Simulation summary

Calculations on Mg2HgO3 in Pmmm with PBEsol (remark: without LO-TO splitting) yield a highest-frequency Γ mode without LO–TO splitting of 552 1/cm.
With PET-OMat-S (machine-learned potential), we obtain for KAuTe2 in P4/mbm (remark: without LO-TO splitting) a highest-frequency Γ mode without LO–TO splitting of 172 1/cm.
Calculations on NiBi2 in C2/m (at 0.5 GPa) with PBEsol (remark: without LO-TO splitting) yield a highest-frequency Γ mode without LO–TO splitting of 218 1/cm.
Calculations on paramontroseite VO2 in Pnma (-1% biaxial strain in the (001) plane) with MACE-MPA-0 (machine-learned potential) (remark: without LO-TO splitting) yield a highest-frequency Γ mode without LO–TO splitting of 703 1/cm. Experiment gives unstrained VO2 (low-temperature phase, P21/c) a highest zone-centre phonon of 710 cm⁻¹ (infrared-active, E perpendicular to a_m, infrared spectroscopy).
With PBEsol, we obtain for AgSrCO3F in P-6m2 (remark: without LO-TO splitting) a highest-frequency Γ mode without LO–TO splitting of 1375 1/cm.
With PBEsol, we obtain for ordered CdPbS0.5Te1.5 in P3m1 (remark: without LO-TO splitting) a highest-frequency Γ mode without LO–TO splitting of 251 1/cm.
Calculations on cotunnite (lead chloride) with PBEsol (remark: without LO-TO splitting) yield a highest-frequency Γ mode without LO–TO splitting of 220 1/cm.
With PBEsol, we obtain for CoIn2Cu in P4/mmm (remark: not the ground state; without LO-TO splitting) a highest-frequency Γ mode without LO–TO splitting of 182 1/cm.
Calculations on NiInGe in F-43m with optB88-vdW (remark: without LO-TO splitting) yield a highest-frequency Γ mode without LO–TO splitting of 177 1/cm.
Calculations on Hf2MoIn in P4/mmm (P = 6 GPa) with HSE06 (remark: without LO-TO splitting) yield a highest-frequency Γ mode without LO–TO splitting of 216 1/cm.
With r2SCAN, we obtain for alpha-Ga2O3 in R-3c (-1.2% biaxial strain in the (10-10) plane) (remark: without LO-TO splitting) a highest-frequency Γ mode without LO–TO splitting of 717 1/cm. Experiment gives Ga2O3 (corundum, R-3c) a highest zone-centre phonon of 686.7 cm⁻¹ (film, Raman scattering).
Calculations on SrCdBiF in P4/nmm (ε_[110] = -2%, uniaxial) with PET-OMat-S (machine-learned potential) (remark: without LO-TO splitting) yield a highest-frequency Γ mode without LO–TO splitting of 222 1/cm.
With PBEsol, we obtain for In2AlAs2Bi in Cm (remark: without LO-TO splitting) a highest-frequency Γ mode without LO–TO splitting of 335 1/cm.
With r2SCAN, we obtain for ordered CuIn0.5Ga0.5Te2 in I-4 ((110) biaxial strain, ε_∥ = +2.25%, ε_⊥ = 0) (remark: without LO-TO splitting) a highest-frequency Γ mode without LO–TO splitting of 184 1/cm.
With PBEsol, we obtain for InGa6P5As2 in R3m (remark: without LO-TO splitting) a highest-frequency Γ mode without LO–TO splitting of 374 1/cm.
Calculations on Bi4SOSe2Cl4 in Cm with rVV10 (remark: without LO-TO splitting) yield a highest-frequency Γ mode without LO–TO splitting of 396 1/cm.